Simulation summary

BaAs3 in C2/m, (001) plane strained biaxially by +0.8%; DFT-r2SCAN; first-shell Ba bond distance (max.): 3.796 Å; strain along the (001) plane normal: -0.644 %
Sr4Te3 in R-3m; PET-OMat-S+D3(BJ) (machine-learned potential) (remark: without LO-TO splitting); highest Γ-point phonon frequency: 150 cm⁻¹
ordered Mg0.4Zn0.6O in I-4m2; rigid-ion Morse (force field); C44: 63.59 GPa; polycrystalline Poisson's ratio ν (Hill average): 0.385; polycrystalline P-wave velocity: 6.366 km s⁻¹; shear sound speed (polycrystalline): 2.756 km s⁻¹; θD from elastic constants: 406.6 K
Cs3AuI2 in I4/mmm; HISS+SOC; volume: 56.4 Å³ per atom
ScCdNi4 in F-43m, -2% uniaxial deformation along [001]; DFT-r2SCAN; volume: 13.1 Å³ per atom
MgHfIrAl in F-43m; PET-OMat-S (machine-learned potential); Voigt–Reuss–Hill shear modulus: 62.86 GPa; isotropic Young's modulus in the Voigt–Reuss–Hill (VRH) scheme: 165.1 GPa; C11: 189.6 GPa; C12: 126.6 GPa; C44: 99.54 GPa; polycrystalline Poisson's ratio ν (Hill average): 0.314
L21 Co2FeAl, uniaxial strain ∥ [001]: -3.6%, transverse dimensions constant; SevenNet-l3i5 (machine-learned potential); E_strain: 9.310 meV per atom; uniaxial tensile stress (negative in compression): -7.252 GPa
BiSb in R3m; r2SCAN-L; ΔE_mix vs. R-3m Bi and R-3m Sb: -18.44 meV per atom
LaGa2 in Fd-3m; DFT-PBEsol; DOS within ~0.2 eV of EF: 0.591 states/eV per atom; Drude plasma energy ħω_p averaged over directions: 3.886 eV; orientation-averaged ρλ product: 15.02 10⁻¹⁶ Ω m²
TaMo3N4 in P-3m1; r2SCAN+SOC; calculated band-gap energy: 0.00 eV
YScCu4 in C2/m; DFT-HSE06; volume: 16.7 Å³ per atom
K2AgSb in Cmcm; MACE-MPA-0 (machine-learned potential); volume: 34.8 Å³ per atom; vs experimental value: K2AgSb (C2221): volume = 33.97 Å³/atom (diffraction)
ScGa5N6 in Cm; DFT-PBEsol; polycrystalline P-wave velocity: 7.153 km s⁻¹; shear sound speed (polycrystalline): 3.809 km s⁻¹; θD from elastic constants: 556.0 K
AgAuICl in Cm; DFT-HSE06; calculated band-gap energy: 2.81 eV
SrAg2S2 in I41/amd, +2% uniaxial deformation along [110]; M08-SO; calculated smallest direct gap: 4.775 eV
CaZn2Al2 in P4/mmm; DFT-PBEsol; volume: 18.7 Å³ per atom
ordered Hf0.5Ti0.5Ge0.5Si1.5 in C2; DFT-r2SCAN; DOS within ~0.4 eV of EF: 0.321 states/eV per atom
Ru3CuAl2 in P4/mmm; MACE-MPA-0 (machine-learned potential) (remark: without LO-TO splitting); highest Γ-point phonon frequency: 297 cm⁻¹
TiReSSe3 in P3m1; r2SCAN+rVV10; magnetic moment: 0.15 μ_B/atom
L12 Fe3Ge, uniaxial strain ∥ [111]: -3%, transverse dimensions constant; DFT-PBEsol; lowest Γ-point phonon frequency excluding acoustic modes (imaginary reported as negative): 182.1 cm⁻¹
Ba4Sn3O10 in I4/mmm; DFT (LDA) (remark: doubtful: it includes the strain energy of another functional's geometry); formation energy per atom: -2.69 eV atom⁻¹
ReWS3Se in P3m1; r2SCAN+D3(BJ); volume: 18.3 Å³ per atom
CaLaZn in I4mm; DFT-HSE06 (remark: without LO-TO splitting); highest Γ-point phonon frequency: 146 cm⁻¹
ordered Sr0.75Ca0.25Br2 in I4/mmm; SevenNet-0 (machine-learned potential); volume: 33.7 Å³ per atom
GaAl5PAs5 in P3m1, (0001) plane strained biaxially by +1.2%; DFT-PBEsol (remark: without LO-TO splitting); highest Γ-point phonon frequency: 428 cm⁻¹
LaAgOSe in P4/nmm; DFT-r2SCAN; electron effective mass: 0.29 mₑ
Cs2Sn2PSb in P3m1; DFT-r2SCAN; volume: 37.9 Å³ per atom
K3NaMoWO8 in P3m1; DFT-r2SCAN; average ε∞: 2.619; zero-frequency electronic refractive index (directional average): 1.618; linear birefringence (e-ray index minus o-ray index): 0.031
Cs2NiF5 in P4/mmm; sX-LDA; largest local magnetic moment (spin contribution): 1.250 μB
CsKNaSb in P-3m1; DFT-PBEsol; hole effective mass mh* harmonically averaged over directions: 0.800 mₑ; Voigt–Reuss–Hill shear modulus: 8.56 GPa; isotropic Young's modulus in the Voigt–Reuss–Hill (VRH) scheme: 21.06 GPa; C11: 28.30 GPa; C12: 8.82 GPa
ordered Mg0.8Zn0.2S0.2Se0.2Te0.6 in Cm; MACE-MPA-0 (machine-learned potential); formation energy per atom: -0.93 eV atom⁻¹
SrPtH2 in R-3m; PET-MAD-S 1.6 (machine-learned potential); lowest Γ-point phonon frequency excluding acoustic modes (imaginary reported as negative): 86.77 cm⁻¹